First-principles data

HSE06 gives rhombohedral La$_{2}$Ca$_{3}$ (R$\bar{3}$m) (under an applied pressure of 4 GPa) a volume of 35.8 Å³/atom.
r²SCAN gives monoclinic Y$_{4}$GaInAs$_{6}$ (Cm) a volume of 28.6 Å³/atom.
PBEsol+D3(BJ) gives monoclinic Hg$_{2}$Cd$_{2}$S$_{3}$Te (Pc) a volume of 26.8 Å³/atom.
GGA-PBEsol gives monoclinic BiYK$_{2}$Se$_{2}$S$_{2}$ (P2/m) a volume of 27.5 Å³/atom.
GGA-PBEsol gives cubic Cd$_{2}$Ba (Fd$\bar{3}$m) a volume of 28.9 Å³/atom.
SCAN gives tetragonal Be$_{2}$SSe (P$\bar{4}$m2) (under an applied pressure of 3 GPa) a volume of 15.2 Å³/atom.
LDA predicts that cubic GaMn$_{2}$Ti (Fm$\bar{3}$m) (+2.4% (001) biaxial strain) has a volume of 12.5 Å³/atom.
PET-MAD-S 1.6 (machine-learned potential) gives cubic TiZnF$_{6}$ (Fm$\bar{3}$m) a volume of 14.6 Å³/atom.
BLYP predicts that tetragonal Ge$_{4}$SSe$_{2}$Te (P4/mmm) has a volume of 26.0 Å³/atom.
PET-OMAD-S (machine-learned potential) predicts that AgBC4P3N (R3m) has a volume of 24.8 Å³/atom.
r²SCAN predicts that HfZrSc2Ga4Sb4 (I4mm) has a volume of 21.8 Å³/atom.
AM05 predicts that cubic TlMgCl$_{3}$ (Pm$\bar{3}$m) has a volume of 24.8 Å³/atom.
r²SCAN predicts that rhombohedral Al$_{3}$GaIn$_{3}$P$_{7}$ (R3m) has a volume of 22.7 Å³/atom.
r²SCAN predicts that monoclinic Cd$_{2}$BaCs$_{2}$Se$_{4}$ (C2/m) (uniaxial [100] strain of +2.4%) has a volume of 36.4 Å³/atom.
GGA-PBEsol predicts that Mg₄SSeTe₂ (Cm, No. 8) has a volume of 28.5 Å³/atom.
In the lab, BaSi2 (P-3m1) at ambient pressure shows a volume of 25.20 Å³/atom (diffraction). HSE06 gives EuGe2-type BaSi$_{2}$ (under an applied pressure of 4 GPa) a volume of 23.8 Å³/atom.
PET-MAD-S 1.6 (machine-learned potential) predicts that monoclinic Pb$_{2}$Cd$_{2}$AsP$_{2}$Sb (C2) has a volume of 29.8 Å³/atom.
SevenNet-0 (machine-learned potential) gives SnHf$_{2}$C MAX phase (P6$_{3}$/mmc) a volume of 17.5 Å³/atom.
In the lab, PtCaGe (Pnma) at ambient pressure shows a volume of 19.59 Å³/atom (diffraction). HSEsol predicts that orthorhombic PtCaGe (Imm2) (under an applied pressure of 4.5 GPa) has a volume of 18.5 Å³/atom.
Experiment gives unstrained NiMn (Pm-3m) a volume of 13.23 Å³/atom (diffraction). BLYP gives B2 NiMn (Pm-3m) (+1.5% uniaxial strain along [001]) a volume of 13.0 Å³/atom.
Experimentally, NbYO4 (C2/c) has a volume of 12.22 Å³/atom (diffraction). PET-MAD-S 1.6 (machine-learned potential) gives fergusonite NbYO$_{4}$ (C2/c) a volume of 12.3 Å³/atom.
GFN1-xTB (tight binding) gives trigonal Ga$_{9}$NAs$_{8}$ (P31m) (+1.6% (10$\bar{1}$0) biaxial strain) a volume of 23.1 Å³/atom.
HSE06 gives tetragonal Ga$_{4}$ScN$_{5}$ (I4/m) a volume of 9.8 Å³/atom.
r²SCAN predicts that cubic SnRuMn$_{2}$ (F$\bar{4}$3m) has a volume of 15.7 Å³/atom.